Calculated properties

FeSc2Si2 (Immm, #71)
functional: r2SCAN
average volume per atom: 15.9 Å3/atom

alpha-PbO2-type tin(IV) oxide (Pbcn, #60), -1.5% (100) biaxial strain
functional: SCAN
calculated VBM–CBM gap: 2.09 eV
experimental value: SnO2 (Pbcn): band gap 3.74 eV (film, optical transmission)

AuGaSe2 (P-4m2)
functional: r2SCAN
formation energy: -0.35 eV/atom

C6H2Br2N2O (P212121)
functional: r2SCAN+D3(BJ)-ATM
average volume per atom: 14.2 Å3/atom
experimental value: volume 13.87 Å³/atom (200 K, diffraction)

InSbSeTe2 (R3m, #160)
functional: M05
calculated min. direct gap: 1.403 eV
median photon energy of the optical transitions: 3.608 eV

vacancy-ordered double perovskite Rb2SeBr6 (Fm-3m), at 2 GPa
functional: PBEsol
calculated VBM–CBM gap: 1.34 eV

Hf4Pt3Au (Pm, #6)
functional: r2SCAN+rVV10
remark: doubtful: it includes the strain energy of another functional's geometry
formation energy: -1.04 eV/atom

SnSSe (P63mc, #186)
functional: rev-vdW-DF2
remark: without LO-TO splitting
ω_max(Γ): 310 cm⁻¹

Sr2LaWO6 (C2/m, #12), +1% (001) biaxial strain
functional: CHGNet 0.3.0 (machine-learned potential)
E_strain: 0.893 meV atom⁻¹
average in-plane stress (σ_xx + σ_yy)/2 (tensile > 0): 0.895 GPa

In2AlN2As (P3m1, #156)
functional: r2SCAN
crystal density: 5.683 g/cm^3
mean nearest-neighbour (NN) spacing: 2.118 angstrom
cell length a: 3.651 angstrom
lattice parameter c: 18.20 angstrom
average As-site bond length (4 nearest neighbors): 2.485 angstrom

CoAu4Mg3 (I4/mmm, #139)
functional: PBEsol
formation energy: -0.36 eV/atom

Ti5W (P6/mmm, #191)
functional: LDA
density of states N(E) averaged over approximately E_F ± 0.2 eV: 1.135 states/eV per atom

Ca2CuGe2 (C2/m, #12)
functional: PET-OMat-S (machine-learned potential)
formation energy: -0.55 eV/atom

TiMoTaC3 (P3m1), at 4 GPa
functional: HSE06
density of states N(E) averaged over approximately E_F ± 0.2 eV: 0.251 states/eV per atom

UFe4C4 (I4/m, #87)
functional: r2SCAN
density of states N(E) averaged over approximately E_F ± 0.2 eV: 0.715 states/eV per atom
spin polarisation near the Fermi level: 1.02 %
largest on-site spin moment: 1.276 μB

Ta2TiNb12 (I4/m, #87), under uniaxial strain of -0.75% in the [001] direction
functional: PBEsol
density of states N(E) averaged over approximately E_F ± 0.4 eV: 1.404 states/eV per atom
E_strain: 0.486 meV atom⁻¹
σ (uniaxial, tension positive): -1.202 GPa

MgGeO3 (P4mm)
functional: MACE-MPA-0+D3(BJ) (machine-learned potential)
formation energy: -2.09 eV/atom
experimental value: MgGeO3 (phase not stated): formation enthalpy -1208.3 kJ/mol (298 K)

BaSnBi2 (Cmcm, #63), +3% equibiaxial strain in (100), other strain components zero
functional: LDA
density of states N(E) averaged over approximately E_F ± 0.2 eV: 0.477 states/eV per atom

ordered VMo0.5W0.5S4 (Pmm2, #25), lattice fixed to that of Ta2MoWS8
functional: LDA
density of states N(E) averaged over approximately E_F ± 0.4 eV: 0.546 states/eV per atom

Al8C2S7O (Cm), -1.5% biaxial strain in the (010) plane
functional: HSE06
longest center-to-vertex distance in the S coordination polyhedron: 2.402 angstrom
out-of-plane strain ε_⊥ for the (010) orientation: 0.765 %

monoclinic CaGe2O5, +5.4% shear, axes [100] and [010]
functional: rigid-ion Morse (force field)
E_strain: 6.173 meV atom⁻¹
τ: 3.050 GPa

Bi2O2Te (I4/mmm)
functional: r2SCAN
remark: doubtful: the gap is so narrow that the bands may be crossed or inverted
calculated VBM–CBM gap: 0.13 eV

Ag2Al3 (I4/mmm, #139), lattice fixed to that of Ru2Al3
functional: PBEsol
density of states N(E) averaged over approximately E_F ± 0.2 eV: 0.403 states/eV per atom

Ti3Cu2Al (P4/mmm)
functional: HSE06
average volume per atom: 14.8 Å3/atom